DFT results

When Cr2TiV5 in I4/mmm, No. 139 is calculated with MACE-MPA-0 (machine-learned potential) (remark: without LO-TO splitting), the top zone-centre optical mode is 293 cm⁻¹.

We ran AM05 on CuAlBr4 in I-4 (on the lattice of CuGaBr4) and found that its theoretical VBM–CBM gap is 2.81 eV. As measured, unstrained CuAlBr4 (P-42c) has an optical gap of 4.39 eV (powder, diffuse reflectance onset).

We ran DFT-r2SCAN on H6RhSr in R-3m, No. 166 (remark: doubtful: it includes the strain energy of another functional's geometry) and found that its formation enthalpy is -0.10 eV per atom.

When LaCoNb2O7Br in P4/mmm (-0.75% biaxial strain in the (001) plane) is calculated with TASK, the theoretical VBM–CBM gap is 0.00 eV.

We ran DFT-r2SCAN on B2 AlPt and found that its mean atomic volume is 14.4 A^3/atom.

We ran DFT-PBEsol on FeGe2SeTe2 in C2/m, No. 12 and found that its formation enthalpy is 0.04 eV per atom.

When Cu8Ga4Mn2TiZr in I4/mmm, No. 139 is calculated with DFT-r2SCAN, the theoretical VBM–CBM gap is 0.00 eV.

We ran DFT-r2SCAN on Nb3CrAl2C2 in P3m1 and found that its density of states N(E) averaged over approximately E_F ± 0.2 eV is 0.387 states/eV per atom.